Calculated properties

r2SCAN+U gives Sr$_{6}$PbFe$_{4}$O$_{10}$Br$_{4}$Cl$_{2}$ (space group P-4m2) a heat of formation of -2.3 eV/atom. DFT (PBEsol) predicts that SrCu$_{2}$Al$_{2}$Si (space group Cmmm) has a heat of formation of -0.3 eV/atom. r2SCAN meta-GGA gives Mg$_{3}$Zr$_{9}$C$_{2}$N$_{10}$ (space group P31m) a heat of formation of -1.5 eV/atom. r2SCAN meta-GGA gives Sr$_{2}$Te$_{7}$O$_{16}$ (space group P1) a heat of formation of -1.4 eV/atom. HSE06 hybrid DFT predicts that PbBi$_{2}$MgTi$_{2}$O$_{9}$ (space group Cm) has a heat of formation of -2.2 eV/atom. rev-vdW-DF2 gives AuGe$_{2}$ (space group Pbca) a heat of formation of 0.0 eV/atom. r2SCAN meta-GGA predicts that KCu$_{3}$Re$_{6}$Te$_{3}$S$_{8}$ (space group R3c) has a heat of formation of -0.5 eV/atom. r2SCAN meta-GGA gives Sn$_{4}$Si$_{25}$ (space group I-4) (spin-restricted) a heat of formation of 0.1 eV/atom. r2SCAN meta-GGA predicts that Cs$_{2}$YAuBi$_{2}$ (space group Ibam) has a heat of formation of -0.6 eV/atom. r2SCAN meta-GGA gives β-GaO(OH) (space group Pmn21) a heat of formation of -1.7 eV/atom. In the lab, GaO(OH) (Pnma) shows a formation enthalpy of -705.1 kJ/mol (powder, from solubility measurements and heat-capacity entropy). r2SCAN+rVV10 predicts that Sn3As4 (space group I-42m) has a heat of formation of -0.1 eV/atom. r2SCAN+rVV10 predicts that Y$_{2}$ZnGaGeAsO$_{2}$ (space group R3m) has a heat of formation of -1.9 eV/atom. vdW-DF-cx predicts that HfNb$_{2}$Te$_{9}$ (space group P2$_{1}$/m) has a heat of formation of -0.4 eV/atom. r2SCAN meta-GGA predicts that Tb5Ge3C (space group P63/mcm) has a heat of formation of -0.9 eV/atom. r2SCAN meta-GGA predicts that Cs5SnP3 (space group P21/c) has a heat of formation of -0.5 eV/atom. r2SCAN meta-GGA predicts that HoNi2Si2 (space group I4/mmm) has a heat of formation of -0.9 eV/atom. r2SCAN+U gives Mn$_{3}$Ta$_{2}$O$_{8}$ (space group C2/c) a heat of formation of -2.7 eV/atom. r2SCAN+rVV10 gives HgWSe2 (space group P-6m2) a heat of formation of -0.4 eV/atom. r2SCAN+rVV10 predicts that Y$_{2}$ZnAlSiAsO$_{2}$ (space group R3m) has a heat of formation of -1.9 eV/atom. r2SCAN meta-GGA predicts that Hf$_{3}$TiNi$_{4}$Ge$_{4}$ (space group P-43m) has a heat of formation of -0.8 eV/atom. r2SCAN+rVV10 gives Si$_{4}$BC$_{4}$P (space group R3m) a heat of formation of -0.3 eV/atom. r2SCAN meta-GGA gives TiAl$_{9}$ (space group Cmmm) a heat of formation of -0.1 eV/atom. r2SCAN meta-GGA gives ZnGa$_{2}$GeN$_{4}$ (space group Pmc2$_{1}$) a heat of formation of -0.5 eV/atom. r2SCAN meta-GGA gives ScSiSe$_{3}$ (space group R-3) a heat of formation of -1.2 eV/atom. r2SCAN meta-GGA predicts that Cr$_{2}$RuB$_{12}$ (space group Pnnm) has a heat of formation of -0.2 eV/atom. r2SCAN+rVV10 predicts that iron telluride (space group I-4m2) has a heat of formation of 0.1 eV/atom. r2SCAN meta-GGA predicts that Cu$_{5}$S$_{2}$Cl$_{3}$ (space group Cm) has a heat of formation of -0.5 eV/atom. r2SCAN meta-GGA gives Na$_{5}$As$_{3}$ (space group P4/mmm) a heat of formation of -0.4 eV/atom. r2SCAN meta-GGA predicts that Ga$_{6}$MoO$_{12}$ (space group R-3) has a heat of formation of -2.0 eV/atom. r2SCAN meta-GGA predicts that Na$_{4}$Li$_{8}$Sn$_{3}$Sb (space group I4/mmm) has a heat of formation of -0.4 eV/atom. r2SCAN+U gives MgVO2 (space group P4mm) a heat of formation of -2.6 eV/atom. r2SCAN+U predicts that HfTiO4 (space group Cmmm) has a heat of formation of -3.5 eV/atom. In experiments on HfTiO4 (orthorhombic alpha-PbO2 type, disordered, Pbcn), the formation enthalpy is -2034 kJ/mol, or -3.513 eV/atom (powder, 298 K, oxide-melt solution calorimetry with tabulated oxide enthalpies).